Simulation summary

Q: What does HSE06 give for rhombohedral Sc$_3$C$_2$ (R-3c)?
A: The average DOS within approximately ±0.2 eV of the Fermi level is 0.535 states/eV per atom.

Q: What does PBEsol give for cubic RhOsFeGe (F-43m)?
A: The average DOS within approximately ±0.2 eV of the Fermi level is 0.823 states/eV per atom, the average Fermi velocity is 2.533 10⁵ m/s, the spin polarisation of the electronic states near the Fermi level is -50.61 %, the G$_H$ is 81.57 GPa, the VRH Young's modulus is 220.8 GPa and the second-order elastic constant C$_{11}$ is 319.9 GPa.

Task: estimate the WC result for hexagonal Zn$_3$Pt$_2$La (P6/mmm) (at the lattice parameters of SrPt$_2$Zn$_3$).
Answer: average DOS within approximately ±0.2 eV of the Fermi level 0.499 states/eV per atom

Task: estimate the r²SCAN+D3(BJ) result for AuGaSSe (P63mc) (on the lattice of InGaSSe).
Answer: average DOS within approximately ±0.2 eV of the Fermi level 0.606 states/eV per atom

Task: estimate the PBEsol result for orthorhombic CoYLa (Immm) (ε_[100] = +1.6%, uniaxial).
Answer: average DOS within approximately ±0.2 eV of the Fermi level 0.960 states/eV per atom, total energy per atom referenced to zero strain 1.513 meV atom⁻¹ and applied uniaxial stress (σ > 0 for tension) 1.211 GPa

Task: estimate the r²SCAN+SOC result for rhombohedral Pt$_3$SiGe$_4$ (R3m).
Answer: average DOS within approximately ±0.2 eV of the Fermi level 0.376 states/eV per atom

Task: estimate the r²SCAN+rVV10 result for Sc5Co4Fe (P4/mmm).
Answer: average DOS within approximately ±0.2 eV of the Fermi level 0.529 states/eV per atom, spin polarisation of the electronic states near the Fermi level -9.66 % and max. atomic spin moment m$_s$ 2.747 Bohr magnetons

Task: estimate the HSE06 result for PdAuIn2 (P4/mmm).
Answer: average DOS within approximately ±0.2 eV of the Fermi level 0.251 states/eV per atom and average Fermi velocity 10.41 10⁵ m/s

Q: What does LDA give for AlB2-type chromium diboride (P6/mmm) (shear strain of +0.75% between the [1-100] and [11-20] directions)?
A: The average DOS within approximately ±0.2 eV of the Fermi level is 0.835 states/eV per atom, the average Fermi velocity is 2.943 10⁵ m/s, the max. atomic spin moment m$_s$ is 0.000 Bohr magnetons, the total energy per atom referenced to zero strain is 0.260 meV atom⁻¹, the shear stress σ$_s$ is 1.530 GPa and the spin polarisation of the electronic states near the Fermi level is 48.84 %.
In experiments on unstrained CrB2 (hexagonal C32 (AlB2-type), P6/mmm), the ordered moment is 0.5 μB (single crystal, for Cr, neutron scattering).

Task: estimate the optB86b-vdW result for tetragonal GaNi$_2$Sr$_2$Ge (P4mm).
Answer: average DOS within approximately ±0.2 eV of the Fermi level 0.834 states/eV per atom

Q: What does r²SCAN+SOC give for MgPtSn (F-43m)?
A: The average DOS within approximately ±0.2 eV of the Fermi level is 0.419 states/eV per atom and the average Fermi velocity is 9.521 10⁵ m/s.

Q: What does LDA give for trigonal Zn$_2$Ni$_2$NbTi (P-3m1) (at p = 10 GPa)?
A: The average DOS within approximately ±0.2 eV of the Fermi level is 0.404 states/eV per atom.